Al5LiS8 (No. 216); PET-OMat-S+D3(BJ) (machine-learned potential); shear modulus (Hill average) 43.70 GPa; Young's modulus (Hill average) 111.7 GPa; elastic constant C11 114.7 GPa; elastic constant C12 68.77 GPa; elastic constant C44 67.16 GPa; Poisson's ratio (Hill average) 0.279
SrHfCO (R3m), -1.6% biaxial strain in the (0001) plane; PET-OMat-S (machine-learned potential); volume 14.8 Å³/atom
In3O6Sc (No. 8); PW91; mean electron mass 0.23 m_e
Bi2CaMg2 (No. 164); B3LYP; calculated smallest direct gap 1.720 eV
AlC2Hf3 (No. 194), with the lattice vectors of Ti3AlC2; LDA; density of states within about 0.4 eV of the Fermi level 0.293 states/eV per atom
WSbO4 (I41/a), on the lattice of WBiO4; PBEsol; density of states within about 0.4 eV of the Fermi level 0.440 states/eV per atom
CuAu-ordered InGaSb2 (P-4m2); HSE06; calculated smallest direct gap 0.247 eV; vs expt.: Ga0.5In0.5Sb (alloy, F-43m): band gap = 0.43 eV
open-framework Si (Si24) (Cmcm), -2.4% uniaxial strain along [010]; PBE; volume 21.7 Å³/atom; vs expt.: unstrained Si (Fd-3m): volume = 20.02 Å³/atom (298 K, diffraction)
ordered Sn0.2Si0.8C (No. 160); PBE; energy of formation 0.05 eV/atom
MgZnO2 (P-4m2); r2SCAN; static permittivity 7.0
NiSi8Ti7 (No. 8); PBE; energy of formation -0.64 eV/atom
SSeSn (No. 160), ε_[1-100] = -1.6%, uniaxial; PBEsol; lattice constant a 7.420 Å; lattice constant c 18.36 Å; density 5.174 g/cm³; mean distance to the nearest neighbour 2.614 Å; shortest distance from Sn to its first shell of neighbours 2.570 Å; longest distance from Sn to its first shell of neighbours 2.712 Å
Br3Cl3K2Te (No. 160); PBEsol; lattice constant a 7.347 Å; lattice constant c 17.81 Å; density 3.302 g/cm³; mean distance to the nearest neighbour 2.825 Å
CaFeO2 (No. 123); PBEsol; density 4.691 g/cm³; mean distance to the nearest neighbour 2.034 Å; lattice constant a 3.780 Å; lattice constant c 3.169 Å; mean distance from the Fe site to its 4 nearest neighbours 1.890 Å; vs expt.: a = 3.891, c = 3.354 Å (diffraction)
C3GePb4 (No. 38); MACE-MPA-0 (machine-learned potential); energy of formation 1.20 eV/atom
BiCa4I5 (No. 139); HSE06@PBE; calculated band gap 2.55 eV
B7InN8 (No. 38), pressurized to 1 GPa; rev-vdW-DF2; volume 9.7 Å³/atom
Ga3Os (No. 136); PBEsol; volume 17.7 Å³/atom
ordered AlAs0.5P0.5 (No. 115); PBE; elastic Debye temperature 449.6 K
C2VWZr (No. 160), (0001) in-plane biaxial strain of +1.2%; PBEsol; energy relative to the unstrained cell 4.236 meV/atom; mean in-plane stress, positive in tension 4.736 GPa
B2CoMn (No. 31); revPBE; net moment 0.47 μB/atom; vs expt.: Co0.5Mn0.5B (alloy, Pnma): saturation moment per atom = 0.4245 μB (VSM)
AlMo6Si (No. 200); PBE; energy of formation -0.29 eV/atom
BiS6Sb3, two-dimensional structure; PBE (remark: doubtful: the cells may differ in a second way, such as a distortion that only some of them made, so their differences needn't come from the stated change); height between the outermost atoms 6.090 Å; lattice constant b 20.27 Å
Cd3Mn2Te5 (No. 166), ferromagnetic configuration; PBE; density of states within about 0.4 eV of the Fermi level 0.331 states/eV per atom; spin polarisation near the Fermi level 22.49 %; largest spin moment on one atom 4.464 μB